Computed values

Formula; Space group; System; Method; Result; experiment
Ca2AlCrO5; Ima2; -; r²SCAN; "density 3.76 g/cm³; energy above competing phases 0 meV/atom; cohesive energy 5.90 eV/atom"; -
Bi2SeS2(0001) surface; R-3m; -; r2SCAN+D4; ionization energy 6.44 eV; -
chalcopyrite MgSiAs2; I-42d; -; Slack's formula on r2SCAN's elastic constants; lattice thermal conductivity at 300 K by Slack's formula 5.3 W/(m K); -
Tl3NbSe4; I-43m; -; HSEsol; "electronic permittivity 7.67; lowest optical vibration at Γ 30 cm⁻¹; highest vibration at Γ, with the longitudinal shift 332 cm⁻¹"; -
Zn2SnSiN4; Pmn2_1; temperature: 300, mass of: Si, mass: 72.6; Boltzmann equation in r2SCAN, with Si's mass set to 72.6; "share of the lattice thermal conductivity that is tunnelling between modes at 300 K by the Boltzmann equation in r2SCAN, with one element's mass changed 0.43 %; share of the heat-carrying phonons' scattering that is by four-phonon collisions at 300 K by the Boltzmann equation in r2SCAN, with one element's mass changed 3.3 %; free path beyond which half of the heat is carried at 300 K by the Boltzmann equation in r2SCAN, with one element's mass changed 378.0 nm; lattice thermal conductivity along a at 300 K by the Boltzmann equation in r2SCAN, with one element's mass changed 42.49 W/(m K); lattice thermal conductivity along b at 300 K by the Boltzmann equation in r2SCAN, with one element's mass changed 35.44 W/(m K); lattice thermal conductivity along c at 300 K by the Boltzmann equation in r2SCAN, with one element's mass changed 45.12 W/(m K)"; -
WReCoB2(121) surface; Imm2; no spin; r²SCAN; surface energy 3.31 J/m2; -
Mg2ZnP2; P3m1; -; a thermal average over PBEsol's bands (fitted to HSE06's, with spin-orbit coupling); holes' conductivity mass on HSE06's bands 0.438 mₑ; -
orthorhombic LaYO3; -; -; r²SCAN; calculated least direct gap 5.01 eV; -
Gd3FeO6; Cmc2_1; -; r2SCAN+rVV10; energy of formation -3.31 eV/atom; -
MgZnTeS; R3m; (11-20) surface; r2SCAN+rVV10; ionization energy 5.60 eV; -
Cu2Al2TeS3; C2; -; r²SCAN; "density 4.14 g/cm³; energy above competing phases 46 meV/atom; cohesive energy 4.05 eV/atom"; -
LuTiTaO6; P2_1/c; temperature: 300; HSE06; "lattice thermal conductivity in its best direction at 300 K by the Boltzmann equation in HSE06 4.01 W/(m K); mean lattice thermal conductivity with one isotope of each element at 300 K by the Boltzmann equation in HSE06 3.03 W/(m K); share of the heat-carrying phonons' scattering that is by four-phonon collisions at 300 K by the Boltzmann equation in HSE06 8.1 %; free path beyond which half of the heat is carried at 300 K by the Boltzmann equation in HSE06 22.1 nm; lattice thermal conductivity along a at 300 K by the Boltzmann equation in HSE06 4.01 W/(m K); lattice thermal conductivity along b at 300 K by the Boltzmann equation in HSE06 2.68 W/(m K)"; -
TlBa2NbO6; C2/m; -; r²SCAN; net moment 0.00 μB/atom; -
CaCuGe2O6; C2/c; -; r2SCAN+U; calculated band gap 2.08 eV; -
AgCd2AlTe4; I-4; -; DD-RSH-CAM with spin-orbit coupling; calculated band gap 1.81 eV; -
Ba5Y8Mn4O21; I4/m; -; HSE06, on the structure from r2SCAN+U, of the electrons alone, at long wavelengths; "refractive index in HSE06 2.010; birefringence in HSE06 0.019"; -
chalcopyrite CuGaS2; I-42d; -; Boltzmann equation in r2SCAN; "share of the lattice thermal conductivity that is tunnelling between modes at 300 K by the Boltzmann equation in r2SCAN 1.52 %; ratio of the best direction's lattice thermal conductivity to the worst's at 300 K by the Boltzmann equation in r2SCAN 1.13; lattice thermal conductivity in its worst direction at 300 K by the Boltzmann equation in r2SCAN 10.66 W/(m K); mean width of the phonons, as a share of their frequency, at 300 K by the Boltzmann equation in r2SCAN 2.78 %; mean lattice thermal conductivity in r2SCAN at 300 K 11.11 W/(m K)"; thermal conductivity = 9.3 W/(m K) (295 K)
vacancy-ordered double perovskite Cs2TeCl6; Fm-3m; -; r²SCAN; "shear modulus 7 GPa; Young's modulus 17 GPa"; -
Sr2Ti3O8; C2/m; -; r2SCAN+U; volume 11.8 Å³/atom; -
Hg3Te2Br2; I213; -; r2SCAN+rVV10; volume 31.3 Å³/atom; volume = 31.01 Å³/atom (diffraction)
Sm4PdO7; P-1; -; r²SCAN; "density 7.91 g/cm³; energy above competing phases 6 meV/atom"; -
Ba3TiNb4O15; Pc; -; r²SCAN; net moment 0.00 μB/atom; -
La3Rh7Pd2; R-3m; (01-12) surface; r²SCAN; work function 3.72 eV; -
Sr2In2S5; P-3m1; -; rev-vdW-DF2; "density 3.84 g/cm³; energy above competing phases 85 meV/atom"; -
W3Ni2N; P4132; (310) surface, no spin; r²SCAN; work function 4.54 eV; -
ordered Mg0.75Zn0.25S; P-43m; -; r2SCAN+rVV10; calculated least direct gap 3.56 eV; -
Mg4Pd3Cu; R-3m; -; r²SCAN; "shear modulus 32 GPa; Young's modulus 86 GPa"; -
SrP; P-62m; -; HSE06+D3; energy of formation -1.25 eV/atom; -
Li2SrSiO4; P3_121; -; r²SCAN; "density 3.56 g/cm³; energy above competing phases -20 meV/atom; cohesive energy 5.52 eV/atom"; -
Nb3Mo2; P-3m1; -; r2SCAN+rVV10; energy of formation 0.40 eV/atom; -
La2Al2Ge3; R-3m; -; r²SCAN; "shear modulus 37 GPa; Young's modulus 94 GPa"; -
ScRu6P4; P-6m2; -; G0W0@r2SCAN; "lifetime of electrons at 2 eV by G0W0 10.4 fs; inelastic mean free path of electrons at 2 eV by G0W0 1.4 nm; inelastic mean free path of electrons at 5 eV by G0W0 0.6 nm; lifetime of holes at 2 eV by G0W0 4.3 fs; inelastic mean free path of holes at 2 eV by G0W0 0.7 nm"; -